{"compound": "CuAu-ordered GaInSb₂", "space_group": "P4̄m2", "method": "PET-OMAD-S (machine-learned potential)", "shear modulus (VRH average) [GPa]": 22.72, "isotropic Young's modulus in the Voigt–Reuss–Hill (VRH) scheme [GPa]": 57.87, "elastic stiffness constant C11 [GPa]": 78.02, "elastic stiffness constant C12 [GPa]": 15.54, "elastic stiffness constant C13 [GPa]": 33.04, "elastic stiffness constant C33 [GPa]": 64.51}
{"compound": "PbSe₂", "space_group": "P4₂/mnm", "method": "PBEsol", "atomic volume [Å^3/atom]": 30.4}
{"compound": "BeHf", "space_group": "Cmmm", "method": "r2SCAN", "remark": "doubtful: it includes the strain energy of another functional's geometry", "ΔE_mix vs. P63/mmc Be and P63/mmc Hf [meV atom⁻¹]": -113.9}
{"compound": "NiAs-type NiTe", "space_group": "P63/mmc", "experiment": "volume 18.15 Å³/atom (diffraction)", "method": "PBEsol", "atomic volume [Å^3/atom]": 17.7}
{"compound": "SnCu₃", "space_group": "Pm3̄m", "system": "fixed Pt₃Sn cell", "method": "AM05", "D(E) averaged from about 0.2 eV below to about 0.2 eV above EF [states/eV per atom]": 0.339, "mean Fermi velocity ⟨vF⟩ [10⁵ m/s]": 10.10}
{"compound": "CaC₂-I", "space_group": "I4/mmm", "system": "uniaxially strained by -1.5% along [110]", "experiment": "unstrained CaC2 (P-1): volume 16.32 Å³/atom (diffraction)", "method": "r2SCAN", "atomic volume [Å^3/atom]": 15.8}
{"compound": "H2CdO2", "space_group": "P-3m1", "system": "+2% biaxial strain in the (0001) plane, other dimensions held", "method": "HSE06@PBE", "calculated minimum direct band gap [eV]": 3.586}
{"compound": "TiZrNb₂N₄", "space_group": "P4mm", "method": "SevenNet-l3i5 (machine-learned potential)", "E_form [eV atom⁻¹]": -1.31}
{"compound": "wurtzite AlN", "system": "at 6 gigapascals", "experiment": "AlN (wurtzite, P63mc) at ambient pressure: Debye temperature 1150 K", "method": "PBEsol", "ΘD (elastic) [K]": 914.5}
{"compound": "zincblende GaP", "space_group": "F4̄3m", "experiment": "hole mass 0.5 m_e (298 K)", "method": "PBE", "hole effective mass (harmonic mean over directions) [m_0]": 0.197}
{"compound": "ZrS", "space_group": "P4/nmm", "system": "strained +6.75% in shear between [100] and [001]", "method": "PBEsol", "dimensionless electron–phonon coupling λel-ph": 1.199, "electron MFP at 300 K [nm]": 2.929}
{"compound": "rhombohedral MoB₂", "system": "(0001) biaxial strain, ε = +1.5%", "method": "r2SCAN", "out-of-plane (c-axis) ρλ product [10⁻¹⁶ Ω m²]": 7.148, "strain energy [meV atom⁻¹]": 7.884, "mean in-plane normal stress in the tension-positive convention [GPa]": 8.841}
{"compound": "MoVTiC₂", "space_group": "R3m", "method": "r2SCAN", "D(E) averaged from about 0.2 eV below to about 0.2 eV above EF [states/eV per atom]": 0.386, "shear modulus (VRH average) [GPa]": 144.5, "isotropic Young's modulus in the Voigt–Reuss–Hill (VRH) scheme [GPa]": 362.0, "elastic stiffness constant C11 [GPa]": 467.7, "elastic stiffness constant C12 [GPa]": 105.7, "elastic stiffness constant C13 [GPa]": 147.0}
{"compound": "rhombohedral Bi", "space_group": "R3̄m", "experiment": "C44 11.5 GPa (at 290 K, by ultrasonic pulse echo overlap, on a single crystal), Poisson's ratio 0.33 (isotropic), longitudinal speed of sound 2200 m/s (polycrystal), transverse speed of sound 1.1 km/s (polycrystal, 293 K), Debye temperature 119 K (low-temperature value)", "method": "PBEsol", "elastic stiffness constant C44 [GPa]": 10.74, "Voigt-Reuss-Hill Poisson ratio ν_VRH": 0.334, "speed of sound (longitudinal, polycrystalline) [km s⁻¹]": 2.409, "polycrystalline shear wave velocity [km s⁻¹]": 1.202, "ΘD (elastic) [K]": 123.5}
{"compound": "half-Heusler PtMgSb", "method": "LDA", "bulk modulus [GPa]": 109}
{"compound": "K", "space_group": "Im3̄m", "experiment": "shear modulus 1.3 GPa (bcc), Young's modulus 3.5 GPa (bcc, 83 K), C11 4.16 GPa (6 K), C12 3.3 GPa (single crystal)", "method": "LDA", "D(E) averaged from about 0.2 eV below to about 0.2 eV above EF [states/eV per atom]": 0.726, "mean Fermi velocity ⟨vF⟩ [10⁵ m/s]": 8.119, "shear modulus (VRH average) [GPa]": 1.44, "isotropic Young's modulus in the Voigt–Reuss–Hill (VRH) scheme [GPa]": 3.92, "elastic stiffness constant C11 [GPa]": 5.10, "elastic stiffness constant C12 [GPa]": 4.33}